In$_4$P$_2$NSb [R3m, #160], -0.5% isotropic strain within the (0001) plane by WC → volume 25.1 Å^3/atom
ScSb3Se3Te3 [R3m] by PBE+D3(BJ) → volume 28.0 Å^3/atom
B1 SiC by rev-vdW-DF2 → volume 8.4 Å^3/atom [experiment: SiC (R3m): volume 10.36 Å³/atom (diffraction)]
Hf3TiO8 [P2/m], +0.5% biaxial strain in the (100) plane by PBE → volume 12.3 Å^3/atom
MoFeCuMg [P4mm, #99] by PBEsol → volume 13.9 Å^3/atom
HfGeTiO$_6$ [Imm2, #44] by MACE-MPA-0 (machine-learned potential) → volume 9.8 Å^3/atom
cubic CsSnBr$_3$ [Pm$\bar{3}$m, #221], +0.5% isotropic strain within the (110) plane by PET-OMAD-S (machine-learned potential) → volume 38.4 Å^3/atom
NbAl [R$\bar{3}$m, #166] by PBE → volume 17.4 Å^3/atom